GeSnO2 (space group P4mm) | MS2 (remark: doubtful: it includes the strain energy of another functional's geometry) | ΔE_f -1.16 eV/atom
beta-quartz germanium(IV) oxide | DFT-PBEsol | V/N 16.4 A^3/atom [measured: GeO2 (P42/mnm): volume = 9.20 Å³/atom (diffraction)]
Ta2O5 (space group Cmmm), -1.5% biaxial strain in the (010) plane, other dimensions held | HSE06@PBE | computed direct band gap 4.703 eV [measured: unstrained Ta2O5 (Amm2): band gap = 4.0 eV (powder, diffuse reflectance)]
AlAsBiGa (space group Pmm2, orthorhombic), under uniaxial strain of +2% in the [001] direction, other dimensions fixed | WC | computed band-gap energy 0.00 eV